Simulation summary

Task: estimate the HSE06 hybrid DFT result for Sr3MoS6 (P21/c).
Answer: theoretical lowest direct bandgap 0.678 eV

Q: What does r2SCAN meta-GGA give for PtS₆Sn₂ (P-3m1, #164)?
A: The theoretical lowest direct bandgap is 1.851 eV.

Task: estimate the HSE06 hybrid DFT result for Al₂As₆GaIn₃ (Cm, #8) ((001)-plane biaxial strain: +1.2%).
Answer: theoretical lowest direct bandgap 1.111 eV, median optical transition energy 4.671 eV, E_strain 2.438 meV per atom and avg. in-plane stress (+ = tension) 1.373 GPa

Q: What does evGW@r2SCAN give for elemental silicon (C2/m, #12) ((010)-plane biaxial strain: +1.2%)?
A: The theoretical lowest direct bandgap is 1.472 eV.
Experimentally, unstrained Si (Fd-3m) has a smallest direct gap of 3.5 eV (single crystal, approximate).

Task: estimate the HSE06 hybrid DFT result for FeGaO₄ (I4₁md, #109) ((001)-plane biaxial strain: -0.8%).
Answer: theoretical lowest direct bandgap 1.264 eV and maximum spin magnetic moment on a single atom 2.619 μB

Q: What does M06-SX give for Be₄Cd₂S₃Se₃ (P1, #1)?
A: The theoretical lowest direct bandgap is 3.779 eV.

Task: estimate the SCAN result for Li2BaNb2O7 (I4/mmm) (on the lattice of Li2SrNb2O7).
Answer: theoretical lowest direct bandgap 2.222 eV

Task: estimate the M08-HX result for zinc monoxide (P3m1, #156) ((0001)-plane biaxial strain: +3.6%).
Answer: theoretical lowest direct bandgap 5.744 eV and median optical transition energy 14.23 eV
When unstrained ZnO (P63mc) is measured, the band gap is 3.4 eV (298 K).

Task: estimate the HSE06 hybrid DFT result for KScSe₂ (P4/mbm, #127).
Answer: theoretical lowest direct bandgap 1.785 eV

Q: What does HSE06 hybrid DFT give for AsBCdO₅ (P3₁21, #152) (fixed CaBAsO₅ cell)?
A: The theoretical lowest direct bandgap is 3.166 eV.

Task: estimate the HSE06 hybrid DFT result for MgZn6Se5Te2 (R3m) (-1.6% biaxial strain in the (0001) plane).
Answer: theoretical lowest direct bandgap 1.190 eV

Q: What does r2SCAN+D4 give for AuPSr₂ (R3m, #160) (fixed Ba₂AuP cell)?
A: The theoretical lowest direct bandgap is 0.978 eV.

Task: estimate the r2SCAN meta-GGA result for Ga6AlP6As (R3m) (at 1 GPa).
Answer: theoretical lowest direct bandgap 1.781 eV

Task: estimate the GAM result for HgAl2Po4 (I-4) (+3% biaxial strain in the (001) plane) (remark: doubtful: the gap is so narrow that the bands may be crossed or inverted).
Answer: theoretical lowest direct bandgap 0.126 eV

Q: What does sX-LDA give for ordered AlTe₀.₅Se₀.₅ (P3m1, #156)?
A: The theoretical lowest direct bandgap is 1.854 eV.

Task: estimate the DD-RSH-CAM result for C₁₀H₁₁NTe (P-1, #2) (pressurized to 1 GPa).
Answer: theoretical lowest direct bandgap 4.921 eV

Q: What does HSE06 hybrid DFT give for Bi₈O₈STe₃ (P4/mmm, #123) (under +1.5% shear between [110] and [001])?
A: The theoretical lowest direct bandgap is 1.304 eV.

Q: What does GW (G0W0 from r2SCAN) give for β-InSe (P63/mmc)?
A: The theoretical lowest direct bandgap is 1.499 eV.
In experiments on InSe (P63/mmc), the band gap is 1.28 eV.

Q: What does DD-RSH-CAM give for Ba₂Br₂S (R-3m, #166) (fixed Pb₂SBr₂ cell)?
A: The theoretical lowest direct bandgap is 4.872 eV.

Task: estimate the HSE06 hybrid DFT result for Pb3SnHf2O9 (P4/mmm) (at 1.5 GPa).
Answer: theoretical lowest direct bandgap 3.629 eV

Task: estimate the HSE06 hybrid DFT result for Ag₃As₂CsRb₂ (R-3m, #166) ((0001)-plane biaxial strain: -1.5%).
Answer: theoretical lowest direct bandgap 1.990 eV, harmonic mean of the directional hole effective masses 0.841 m_0, E_strain 1.522 meV per atom and avg. in-plane stress (+ = tension) -0.509 GPa

Q: What does evGW@r2SCAN give for Ge₂H₂S₃ (R-3, #148) ((0001)-plane biaxial strain: -0.75%)?
A: The theoretical lowest direct bandgap is 5.322 eV.

Q: What does HSE06 hybrid DFT give for Ga₂GeO₅ (Pnnm, #58) (pressurized to 20 GPa)?
A: The theoretical lowest direct bandgap is 5.054 eV.

Q: What does RS-DDH give for C₄H₃N₃ (Pc, #7) (pressurized to 1.5 GPa)?
A: The theoretical lowest direct bandgap is 6.927 eV.

Q: What does HSEsol give for HgMgP₄Sn₂ (I-4, #82)?
A: The theoretical lowest direct bandgap is 1.237 eV.

Q: What does HSE06+D3(BJ) give for CH₃Cl (P2₁/c, #14) (pressurized to 4 GPa)?
A: The theoretical lowest direct bandgap is 6.967 eV and the harmonic mean of the directional hole effective masses is 1.818 m_0.

Q: What does HSE06 hybrid DFT give for Mg5SnS5Se (Pm)?
A: The theoretical lowest direct bandgap is 2.756 eV.

Q: What does HSE06 hybrid DFT give for Ga2Al5P7 (R3m)?
A: The theoretical lowest direct bandgap is 3.017 eV.

Q: What does HSE06 hybrid DFT give for Cd₂O₄Pt (Cmmm, #65) (remark: doubtful)?
A: The theoretical lowest direct bandgap is 1.722 eV.

Task: estimate the LAK result for YAgSSe (P21) (at 6 GPa).
Answer: theoretical lowest direct bandgap 1.534 eV

Q: What does r2SCAN meta-GGA give for Pb₅SSe₂Te₂ (Imm2, #44) (under uniaxial strain of +1.5% in the [010] direction)?
A: The theoretical lowest direct bandgap is 0.726 eV.

Q: What does HSE06+D3 give for AuClS₂ (C222₁, #20) (under uniaxial strain of +1% in the [100] direction)?
A: The theoretical lowest direct bandgap is 1.895 eV, the median optical transition energy is 3.223 eV, the E_strain is 0.779 meV per atom and the σ (uniaxial, tension positive) is 1.037 GPa.